We ran MS-PBEl on Hg3S2Te(010) surface (#9) (6.5-Å-thick slab) and found that its calculated minimum vertical band gap is 1.048 eV.
When Li2Cu2TiS4(001) surface (#121) (5.6-Å-thick slab) is calculated with LDA, the calculated minimum vertical band gap is 1.951 eV.
When the (10-10) surface of SrSiV2O8 (P-3) (9.2 Å film) is calculated with HISS, the calculated minimum vertical band gap is 5.400 eV.
When InSnTe (#166) is calculated with r2SCAN+rVV10 (remark: doubtful: the gap is so narrow that the bands may be crossed or inverted), the calculated minimum vertical band gap is 0.042 eV.
We ran HISS on BiSbSeTe2 (#8) and found that its calculated minimum vertical band gap is 0.610 eV and its directionally averaged hole effective mass (harmonic mean) is 0.155 m₀.
When AcZnAsO(100) surface (#129) (4.1-Å-thick slab) is calculated with HSE, the calculated minimum vertical band gap is 1.686 eV.
We ran HSE06+D3(BJ) on a sheet of HfPtSe3Te (C2/m) (1 layer) (remark: doubtful) and found that its calculated minimum vertical band gap is 0.874 eV.
We ran HSE06+D3 on a sheet of Bi5SbSe2Te7 (Cm) (1 layer) and found that its calculated minimum vertical band gap is 1.459 eV.
When Sn2S3Te (#12) is calculated with r2SCAN+D3(BJ)-ATM+SOC, the calculated minimum vertical band gap is 0.855 eV.
When Ba2HfOS3(010) surface (#71) (5.0-Å-thick slab) is calculated with HSE, the calculated minimum vertical band gap is 3.736 eV.
We ran GGA-PBEsol on Zn2GeTe4(101) surface (#121) (10.6-Å-thick slab) and found that its calculated minimum vertical band gap is 0.934 eV.
We ran HSE on the (11-20) surface of RbLuO2 (P63/mmc) (6.8 Å film) and found that its calculated minimum vertical band gap is 2.972 eV.
We ran HISS on BaScAuS3(110) surface (#63) (3.8-Å-thick slab) and found that its calculated minimum vertical band gap is 3.002 eV.
When YSeO3F (P21/m) is calculated with HSE, the calculated minimum vertical band gap is 5.710 eV.
We ran GGA-PBEsol on RhTaO4 (P2/c) and found that its calculated minimum vertical band gap is 0.704 eV.
We ran LDA on a (10-10) film of Rb2NaRhBr6 (about 13 Å thick (on the ordered crystal's own axes)) and found that its calculated minimum vertical band gap is 1.526 eV.
When alpha-cristobalite SiO2(001) surface (7.0-Å-thick slab) is calculated with N12-SX, the calculated minimum vertical band gap is 5.545 eV. Measurements on bulk SiO2 (P42/mnm) find an optical gap of 8.75 eV (single crystal, 290 K, optical absorption threshold).
We ran HSEsol on Li2ZrO3 (Cmmm) and found that its calculated minimum vertical band gap is 5.747 eV. As measured, Li2ZrO3 (C2/c) has a smallest direct gap of 5.5 eV (powder, UV-vis diffuse reflectance).
We ran HSE on RbLiWO4(100) surface (#82) (5.8-Å-thick slab) and found that its calculated minimum vertical band gap is 6.189 eV.
When the (010) surface of Ba3MoO6 (C2/m) (12.1 Å film) is calculated with HSE (remark: doubtful: the cells may differ in a second way, such as a distortion that only some of them made, so their differences needn't come from the stated change), the calculated minimum vertical band gap is 3.895 eV.
We ran r2SCAN+D3(BJ)-ATM on In4AlPAs4 (I-4m2) and found that its calculated minimum vertical band gap is 0.740 eV.
When a two-dimensional crystal of At (#64) (1-layer slab) is calculated with HSE12s, the calculated minimum vertical band gap is 1.644 eV.
When In2Ga2S3Se3(100) surface (#5) (19.0-Å-thick slab) is calculated with HSE, the calculated minimum vertical band gap is 1.055 eV.
We ran HSEsol on a (101)-cut slab of LaOBr (thickness ≈ 14 Å, Bi substituted for the outermost La) and found that its calculated minimum vertical band gap is 3.400 eV.